At the HSE level, Ag3TlZrS4 (space group P-43m) shows a unit-cell parameter a of 6.312 angstrom, a calculated density of 4.936 g cm⁻³, an average distance from each atom to its closest neighbor of 2.557 angstrom, a min. Ag–1NN distance of 2.642 angstrom and a distance from Ag to its farthest first-shell neighbor of 2.642 angstrom. At the GGA-PBEsol level, Co₃FeSi₂ (space group C2/m) (C2/m order with 47% unlike pairs) shows a unit-cell parameter a of 6.621 angstrom, a lattice constant b of 3.938 angstrom, a unit-cell parameter c of 4.857 angstrom, a calculated density of 7.583 g cm⁻³ and an average distance from each atom to its closest neighbor of 2.309 angstrom. At the r²SCAN level, InN₄Sc₃ (space group C2/c) (+3% biaxial strain in the (001) plane) shows a unit-cell parameter a of 11.45 angstrom, a lattice constant b of 6.633 angstrom, a unit-cell parameter c of 5.532 angstrom, a calculated density of 5.149 g cm⁻³, an average distance from each atom to its closest neighbor of 2.266 angstrom and a min. N–1NN distance of 2.240 angstrom. According to r²SCAN, Zr6RuGa2 (space group P-62m) has a unit-cell parameter a of 7.896 angstrom, a unit-cell parameter c of 3.381 angstrom, a calculated density of 7.167 g cm⁻³ and an average distance from each atom to its closest neighbor of 2.809 angstrom. According to r²SCAN, NbNi₅RuW (space group Pmm2) (-3% biaxial strain in the (001) plane) has a unit-cell parameter a of 3.525 angstrom, a lattice constant b of 3.638 angstrom, a unit-cell parameter c of 7.501 angstrom, a calculated density of 11.59 g cm⁻³, an average distance from each atom to its closest neighbor of 2.528 angstrom and a min. Ni–1NN distance of 2.512 angstrom. According to r2SCAN+D3(BJ), C10H6S2 (space group P-1) (at 3 GPa) has a unit-cell parameter a of 5.510 angstrom, a lattice constant b of 6.998 angstrom, a unit-cell parameter c of 9.207 angstrom, a calculated density of 1.828 g cm⁻³, an average distance from each atom to its closest neighbor of 1.218 angstrom and a min. H–1NN distance of 1.074 angstrom. At the r²SCAN level, Ge₃Si₂ (space group Imma) shows a unit-cell parameter a of 3.941 angstrom, a lattice constant b of 3.943 angstrom, a unit-cell parameter c of 27.83 angstrom, a calculated density of 4.210 g cm⁻³ and an average distance from each atom to its closest neighbor of 2.397 angstrom. At the r²SCAN level, Cu₂SnZr (space group P6₃/mmc) shows a unit-cell parameter a of 4.297 angstrom, a unit-cell parameter c of 8.438 angstrom, a calculated density of 8.298 g cm⁻³ and an average distance from each atom to its closest neighbor of 2.591 angstrom. According to r2SCAN+D3(BJ), Sb₈Se₉ (space group R3̄m) (+1% biaxial strain in the (0001) plane) has a unit-cell parameter a of 4.098 angstrom, a unit-cell parameter c of 97.30 angstrom, a calculated density of 5.930 g cm⁻³, an average distance from each atom to its closest neighbor of 2.845 angstrom, a min. Se–1NN distance of 2.799 angstrom and a distance from Se to its farthest first-shell neighbor of 3.005 angstrom. At the r2SCAN+rVV10 level, C10H14FeN4O12 (space group P-1) (at 2 GPa) (remark: doubtful: two programs disagree under rVV10) shows a unit-cell parameter a of 4.876 angstrom, a lattice constant b of 7.513 angstrom, a unit-cell parameter c of 9.296 angstrom, a min. Fe–1NN distance of 2.012 angstrom and a distance from Fe to its farthest first-shell neighbor of 2.129 angstrom. Measurements on C10H14FeN4O12 (P-1) find a = 5.036, b = 9.626, c = 8.128 Å (292 K, X-ray diffraction, on the paper's own axes). According to r²SCAN, zircon-type CrLuO₄ (no spin) has a unit-cell parameter a of 7.020 angstrom, a unit-cell parameter c of 6.190 angstrom, a calculated density of 6.336 g cm⁻³ and an average distance from each atom to its closest neighbor of 1.794 angstrom. When CrLuO4 (I41/amd) is measured, a = 7.027, c = 6.2 Å (diffraction). At the GGA-PBEsol level, LiTaRuSi (space group F-43m) shows a unit-cell parameter a of 5.987 angstrom, a calculated density of 9.812 g cm⁻³ and an average distance from each atom to its closest neighbor of 2.592 angstrom.